| formula | space group | case | method | remark | result | experiment |
|---|---|---|---|---|---|---|
| wurtzite CdS | P63mc | - | DFT-PBEsol | - | lowest Γ-point phonon frequency excluding acoustic modes (imaginary reported as negative) 41.81 cm⁻¹; κl,avg (300 K) 14.53 W/(m·K); phonon thermal conductivity along the c-axis at 300 K 14.92 W/(m·K) | thermal conductivity = 20 W/(m K) (300 K), thermal conductivity = 20 W/(m K) (along c, 300 K) |
| TiGe | P6₃/mmc, hexagonal | - | PET-OMAD-S (machine-learned potential) | - | volume 21 Å^3/atom | - |
| body-centered cubic Na | - | starting from a body-centered cubic lattice | DFT (LDA) | - | DOS within ~0.4 eV of EF 0.436 states/eV per atom; Hill-averaged shear modulus GH 3.09 GPa; E_VRH 8.33 GPa; second-order elastic constant C11 10.15 GPa; second-order elastic constant C12 8.57 GPa; second-order elastic constant C44 6.96 GPa | shear modulus = 1.7 GPa (295 K, acoustic), Young's modulus = 6.8 GPa (bcc, 298 K), C11 = 7.68 GPa (bcc, single crystal, 298 K), C12 = 6.2 GPa (bcc, 298 K), C44 = 4.34 GPa (bcc, single crystal, 299 K, adiabatic) |
| CaRh₂P₂ | I4/mmm, tetragonal | - | DFT-PBEsol | without LO-TO splitting | highest-frequency Γ mode without LO–TO splitting 423 cm⁻¹ | - |